1. Ge6O (P-31c): PBEsol formation energy 0.06 eV per atom
2. cesium copper trichloride (C222_1), +1% biaxial strain in the (001) plane: BLYP+D3 (remark: doubtful: the gap is so narrow that the bands may be inverted) hole mass (harmonic mean over directions) 2.159 m_e
3. Au3Cd2 (C2/m), +1% uniaxial strain along [010], other dimensions held: PBEsol density of states within about 0.2 eV of the Fermi level 0.270 states/eV per atom, energy relative to the unstrained cell 0.615 meV/atom, uniaxial stress, positive in tension 1.462 GPa
4. rock-salt yttrium nitride, -1.6% uniaxial strain along [110]: PBE density 5.880 g/cm³, mean distance to the nearest neighbour 2.432 Å, shortest distance from N to its first shell of neighbours 2.432 Å, longest distance from N to its first shell of neighbours 2.456 Å, mean transverse strain 0.316 %; vs observed: unstrained YN (cubic, Fm-3m): density = 5.9 g/cm³ (theoretical (fully dense) density)
5. Na2H (P-3m1): PBEsol density of states within about 0.2 eV of the Fermi level 0.187 states/eV per atom, mean Fermi velocity 7.341 10⁵ m/s
6. copper manganese tin selenide (Pmm2): PBEsol volume 23.7 Å³ per atom
7. HfWO5 (Pm): SevenNet-0 (machine-learned potential) (remark: without LO-TO splitting) highest zone-center phonon 864 cm⁻¹
8. CdHgSSe (R3m), at 2 GPa: PBE lowest optical phonon at the zone centre (negative if imaginary) 24.19 cm⁻¹
9. Sb2Te3, sheet: PBE ionization energy 5.03 eV
10. La2TaNbO8 (P2), +1% uniaxial strain along [001]: PBEsol electron effective mass 2.32 electron masses
11. CoNiAl2 (P4/mmm), at 6 GPa: PBEsol lattice constant a 2.794 Å, lattice constant c 5.712 Å, density 6.389 g/cm³, mean distance to the nearest neighbour 2.432 Å, shortest distance from Ni to its first shell of neighbours 2.450 Å, longest distance from Ni to its first shell of neighbours 2.450 Å
12. CdMn3Se4 (P3m1), +0.8% biaxial strain in the (0001) plane: PBE largest spin moment on one atom 4.292 μB, energy relative to the unstrained cell 0.766 meV/atom, mean in-plane stress, positive in tension 0.599 GPa
13. MoSTe, freestanding sheet, +1% biaxial strain in its plane: PBE (remark: doubtful) ionization energy 4.35 eV
14. AlIn2GaO6 (R3): PBEsol volume 10.9 Å³ per atom
15. AgSbOTe (P3m1), on the lattice of AgSbOSe: PBEsol mean distance to the nearest neighbour 2.407 Å, mean distance from the Te site to its first shell of neighbours 2.692 Å
16. Pb2SnZrO6 (Fm-3m): PBE volume 14.3 Å³ per atom
17. Fe2Co3Pd3 (R-3m): PBEsol formation energy 0.10 eV per atom
18. InGaAlP3 (Imm2), +3% biaxial strain in the (001) plane: PBEsol electron effective mass 0.16 electron masses
19. HfZr3N4 (Pm-3m): MACE-MPA-0 (machine-learned potential) lowest optical phonon at the zone centre (negative if imaginary) 107.3 cm⁻¹
20. ZrNBr (Pmmn), on the lattice of ZrNI: GW (G0W0 from PBE) computed band gap 2.91 eV
21. wurtzite MgO (P63mc), +3% biaxial strain in the (11-20) plane: PBE static dielectric constant 6.5; vs observed: unstrained MgO (Fm-3m): static permittivity = 9.65 (298 K, dielectric measurement)
22. Y2Fe17C3 (R-3m): PBEsol magnetic moment 1.42 μB per atom
23. LaZn (Pm-3m), on the lattice of YZn: PBE density of states within about 0.2 eV of the Fermi level 0.923 states/eV per atom, mean Fermi velocity 4.951 10⁵ m/s
24. MgOsO3 (R-3): LDA (remark: doubtful: it includes the strain energy of another functional's geometry) formation energy -1.90 eV per atom